With DFT (PBEsol), we obtain for InGaAsSb (space group Pmm2, orthorhombic) (+1.5% biaxial strain in the (010) plane) an average volume per atom of 29.0 Å^3/atom.

Calculations on AlV (space group P-6m2, hexagonal) (-0.75% biaxial strain in the (0001) plane) with DFT-LDA yield an average volume per atom of 13.5 Å^3/atom.

With PET-OMat-S (machine-learned potential), we obtain for Co2RhAl (space group Immm, orthorhombic) an average volume per atom of 12.4 Å^3/atom.

Calculations on NbVO5 (space group Pmn21, orthorhombic) with DFT (PBE) yield an average volume per atom of 13.6 Å^3/atom.

With PET-MAD-S 1.6 (machine-learned potential), we obtain for Ta5NbC6 (space group P-3m1, trigonal) an average volume per atom of 11.1 Å^3/atom.

With DFT (PBEsol), we obtain for YSn3 (space group Fm-3m, cubic) an average volume per atom of 26.6 Å^3/atom.

In the lab, unstrained Te (P3121) shows a volume of 34.00 Å³/atom (diffraction). Calculations on trigonal Te (space group P3121, trigonal) (-1% biaxial strain in the (0001) plane) with PBE+D3(BJ) yield an average volume per atom of 31.6 Å^3/atom.

Calculations on HfTi2CN2 (space group I4mm, tetragonal) with DFT (PBE) yield an average volume per atom of 10.6 Å^3/atom.